DFT results

PBE predicts that TaNbGeSe (P1) has a cell volume per atom of 17.8 Å3/atom.

PBEsol gives BaSrCa2F8 (P2/m) (remark: doubtful) a hole conductivity effective mass (directional harmonic mean) of 3.443 m_0.

r2SCAN predicts that a (11-20) slab of chromium diboride (thickness ≈ 7 Å) (remark: doubtful) has an electron work function of 5.63 eV.

PBE gives a (11-20) slab of indium gallium zinc oxide (R3m) (t<sub>film</sub> = 8.4 Å) an average nearest-neighbor distance of 1.968 Å, a film thickness (nucleus to nucleus) of 6.913 Å and a minimum distance between any two atoms of 1.870 Å.

HSE06@PBE predicts that rock salt strontium monoxide (Fm-3m) has a computed energy band gap of 5.01 eV. When SrO (Fm-3m) is measured, the band gap is 5.7 eV.

PBEsol gives a (10-10) slab of Sc<sub>2</sub>AlN<sub>3</sub> (~8 Å thick ({211} of the parent cubic lattice), outermost Sc replaced by Lu) a computed energy band gap of 0.54 eV.

r2SCAN predicts that a (10-11) slab of Sn<sub>4</sub>As<sub>3</sub> (R-3m) (t<sub>film</sub> = 10.6 Å) (remark: doubtful: it includes the strain energy of another functional's geometry) has an E<sub>surf</sub> of 0.49 J m⁻².

r²SCAN+D3(BJ) predicts that a Cl<sub>Se</sub> center (next to 3 W) in NbWSe<sub>4</sub> (P-6m2) (sublattice concentration 1/16) has an electronic density of states near the Fermi level (within about 0.4 eV) of 0.414 states/eV per atom.

LDA predicts that AlGaAs2 (P3m1) has a cell volume per atom of 22.3 Å3/atom.

PET-OMat-S (machine-learned potential) predicts that a free-standing 2D crystal of VSnS<sub>4</sub> (C2/m) (layer number N = 1) (remark: doubtful: it includes the strain energy of another functional's geometry) has a formation energy of -0.53 eV/atom.

PBE gives a Ge<sub>Sb</sub> center in Ga<sub>2</sub>AlAs<sub>2</sub>Sb (Cm) (sublattice concentration 1/6) an a-axis length of 13.81 Å, a unit cell dimension b of 4.124 Å, a unit-cell parameter c of 5.919 Å, an avg. dopant–NN distance (4 neighbors) of 2.494 Å and a relative change in volume per atom of -1.251 %.

SevenNet-0 (machine-learned potential) gives the (110) surface of V2WTi (Fm-3m) (8.7 Å film) an E<sub>surf</sub> of 2.55 J m⁻².

PBE gives Rh<sub>2</sub>CdSn (Fm-3m) an electronic density of states near the Fermi level (within about 0.2 eV) of 0.602 states/eV per atom and a mean Fermi velocity ⟨v<sub>F</sub>⟩ of 3.815 10⁵ m/s.

revPBE gives Li<sub>3</sub>Al<sub>2</sub>GaO<sub>6</sub> (C2/m) a cell volume per atom of 8.8 Å3/atom.

PBE gives Al2GaInN4 (Cm) an a-axis length of 11.95 Å, a unit cell dimension b of 3.253 Å, a unit-cell parameter c of 5.660 Å, a mass density of 5.020 g/cm^3, an average nearest-neighbor distance of 1.944 Å and a β (conventional cell) of 117.7 deg.

PET-OMat-S (machine-learned potential) predicts that a Ba<sub>Cs</sub> center in B1 caesium fluoride (sublattice concentration 1/16) has a ΔE<sub>sub</sub> of -0.88 eV.

PBE predicts that a sheet of Sn3GeN2Br2 (remark: doubtful) has an E<sub>vac</sub> − E<sub>CBM</sub> of 4.65 eV.

PBE predicts that Zn4S3Se (Cm) has a formation energy of -0.79 eV/atom.

MACE-MPA-0 (machine-learned potential) predicts that a neutral V<sub>Zr</sub> center (site 2 of 2) in Zr<sub>2</sub>SiGeO<sub>8</sub> (I-4) (supercell size: 24 atoms, reference: pure elements) has a formation energy E<sub>f</sub> of 15.55 eV.

PBEsol gives a (10-10) slab of AuCdSn<sub>2</sub> (P-3m1) (t<sub>film</sub> = 11.7 Å) an average nearest-neighbor distance of 2.786 Å, a film thickness (nucleus to nucleus) of 9.950 Å and a minimum distance between any two atoms of 2.762 Å.

PBEsol+D3 gives AlB<sub>3</sub>P<sub>4</sub> (P-43m) a cell volume per atom of 13.8 Å3/atom.

PBEsol predicts that a Zn<sub>Al</sub> center (next to 8 Al, 1 Co and 4 Ti) in Ti<sub>2</sub>CoAl<sub>3</sub> (P4mm) (dopant: Zn, 8.33%) has an electronic density of states near the Fermi level (within about 0.4 eV) of 0.762 states/eV per atom, a spin polarisation in the vicinity of the Fermi level of -0.81 %, a total spin magnetic moment of the cell of 1.028 μB and a maximum spin magnetic moment on a single atom of 0.354 μB.

r²SCAN+D3(BJ) predicts that a (110) slab of B1 tantalum(IV) carbide (t<sub>film</sub> = 11.0 Å) has an electron work function of 4.01 eV. Measurements on TaC (Fm-3m) find a work function of 3.7 eV (approximate, in vacuum).

LDA predicts that a (100) slab of Te<sub>8</sub>Se (C2) (t<sub>film</sub> = 11.1 Å) has a computed energy band gap of 0.60 eV.

PBEsol predicts that a (001) slab of caesium triiodide (Pnma) (t<sub>film</sub> = 10.1 Å) has a computed minimum direct energy gap of 1.897 eV. In the lab, bulk CsI3 (Pnma) shows a band gap of 1.79 eV (single crystal).

PBEsol predicts that CuAgI<sub>2</sub> (P-4m2) (remark: doubtful) has a ⟨ε<sub>∞</sub>⟩ of 6.235 and a static refractive index n(0) averaged over directions of 2.497.

PET-OMat-S (machine-learned potential) predicts that ZnSiCS (R3m) has a lowest zone-center optical phonon frequency (negative if imaginary) of 137.3 cm^-1.

PET-OMat-S (machine-learned potential) predicts that Be<sub>2</sub>SiGeAs<sub>4</sub> (I-4) has a cell volume per atom of 19.8 Å3/atom.

RPBE predicts that a W<sub>Nb</sub> center in KLi<sub>4</sub>NbO<sub>5</sub> (P-1) (sublattice concentration 1/4) has a total spin magnetic moment of the cell of 1 μB and a maximum spin magnetic moment on a single atom of 0.676 μB.

PBE+D3(BJ) predicts that InGaSe3 (R3m) has a formation energy of -0.52 eV/atom.

LDA gives a free-standing 2D crystal of tetradymite-type Sb<sub>2</sub>SeTe<sub>2</sub> (R-3m) (2 layers thick) an ionization potential (IP) of 4.95 eV.

SevenNet-0 (machine-learned potential) gives a neutral Sb-on-In antisite (next to 3 P and 1 Sb) in In5P2AsSb2 (Cm) (30-atom cell, from the pure elements) a formation energy E<sub>f</sub> of 0.79 eV.